rock-salt zinc sulphide by SevenNet-l3i5 (machine-learned potential) -> bulk elastic modulus 88 GPa; vs experiment: bulk modulus 103.6 GPa (6-coordinate, high-pressure phase)
bcc tantalum metal, [110] axis strained uniaxially by +2.4% by PBEsol -> DOS near EF (about ±0.2 eV) 1.367 states/eV per atom, ⟨vF⟩ 5.798 10⁵ m/s
cubic SrWO3, fixed BaWO3 cell by MS2 -> DOS near EF (about ±0.2 eV) 0.352 states/eV per atom
monoclinic LuInSi2O7 [C2, No. 5] by PBE -> hole conductivity effective mass (directional harmonic mean) 2.926 m_0
ScTaGa2 [Pmm2] by PBEsol -> volumetric mass density 8.560 g/cm³, average nearest-neighbor distance ⟨dNN⟩ 2.809 angstrom, cell parameter a 2.905 angstrom, b-axis length 4.564 angstrom, length of lattice vector c 5.346 angstrom, average of the 12 shortest interatomic distances from the Ta site 2.904 angstrom
Li4SrSe2I2 [P4/mmm], +2% uniaxial strain along [110] by PBE -> hole conductivity effective mass (directional harmonic mean) 0.695 m_0
InGaAl2O6 [R3], +3% uniaxial strain along [11-20] by PBE -> calculated band-gap energy 2.7 eV
trigonal V2S2SeTe [P3m1, No. 156] by HSE06 -> highest spin magnetic moment among all atomic sites 1.232 Bohr magnetons
tetragonal KLaRu2O6 [P4/mmm, No. 123] by SevenNet-l3i5 (machine-learned potential) (remark: without LO-TO splitting) -> ω_max(Γ) 583 1/cm
monoclinic Sn2SeTe [Cm, No. 8], [001] axis strained uniaxially by -1.5% by PBEsol -> average volume per atom 28 Å3/atom
Ni2CuAl2 [P3m1] by MACE-MPA-0 (machine-learned potential) (remark: without LO-TO splitting) -> ω_max(Γ) 362 1/cm
trigonal InGa2PAs2 [P3m1, No. 156] by PBE (remark: doubtful: the gap is so narrow that the bands may be crossed or inverted) -> calculated band-gap energy 0.1 eV
ferroelectric lithium tantalate [R3c, No. 161], [11-20] axis strained uniaxially by +0.75% by PBE -> average volume per atom 11 Å3/atom; vs experiment: unstrained LiTaO3 (R3c): volume 10.56 Å³/atom (diffraction)
GaAl3O6 [R32] by PBE -> energy difference ΔE with respect to the R3 ordered configuration 7.613 meV/atom
LiI [Fm-3m], at 2 GPa by PBEsol (remark: without LO-TO splitting) -> ω_max(Γ) 201 1/cm; vs experiment: LiI (Fm-3m): highest zone-centre phonon 144 cm⁻¹ (film, far-infrared transmission)
Al2TeSe [P3m1] by r²SCAN+D3(BJ) -> calculated minimum direct band gap 1.829 eV
beta-H2CoO2, (0001) biaxial strain, ε = +0.8% by r²SCAN+rVV10 -> cell parameter a 3.145 angstrom, length of lattice vector c 4.481 angstrom, volumetric mass density 4.021 g/cm³, average nearest-neighbor distance ⟨dNN⟩ 1.193 angstrom, minimum distance from O to its nearest neighbors 0.969 angstrom, distance from oxygen to the furthest atom in its first coordination sphere 0.969 angstrom; vs experiment: unstrained H2CoO2 (β, C6 type, P-3m1): density 3.81 g/cm³; unstrained H2CoO2 (β, CdI2 type, P-3m1): a = 3.173, c = 4.64 Å (X-ray diffraction)
SrZrO3 [P4mm] by LAK -> calculated minimum direct band gap 4.419 eV
cubic Cs2VPbI6 [Fm-3m, No. 225] by PBEsol -> bulk elastic modulus 22 GPa
orthorhombic Fe3Co6InAl2 [Immm, No. 71] by RPBE -> magnetization M 1.3 μB/atom
rhombohedral YAlN2 [R-3m, No. 166] by PET-MAD-S 1.6 (machine-learned potential) -> polycrystalline shear modulus in the Voigt-Reuss-Hill approximation 104.9 GPa, modulus of elasticity (Hill average) 265.3 GPa, C11 340.6 GPa, C12 125.6 GPa, C13 82.18 GPa, C33 427.0 GPa
monoclinic WNiSi4 [C2/m, No. 12] by MS2 -> DOS near EF (about ±0.4 eV) 0.281 states/eV per atom
trigonal SrHfBr2 [P-3m1, No. 164] by PET-MAD-S 1.6 (machine-learned potential) -> minimum optical phonon frequency ω_min at the Γ point (imaginary modes negative) 50.16 1/cm
HfTiSiGe [Pmm2] by PBE -> average volume per atom 17 Å3/atom